Simulation summary

We ran OFR2 on tetragonal NbHf4C4 [I4/m] (remark: doubtful: it includes the strain energy of another functional's geometry) and found that its formation energy per atom is -0.96 eV/atom.
When orthorhombic LuYO3 [Pnma] is calculated with HSE06, the theoretical E_g (direct) is 6.111 eV.
When rhombohedral lanthanum manganite [R-3] is calculated with r2SCAN (remark: not the ground state), the formation energy per atom is -3.03 eV/atom. In experiments on LaMnO3 (Pnma), the formation enthalpy is -1425 kJ/mol (298.15 K, experimental standard enthalpy).
We ran PET-OMAD-S (machine-learned potential) on LaAg5 [F-43m] and found that its formation energy per atom is -0.17 eV/atom.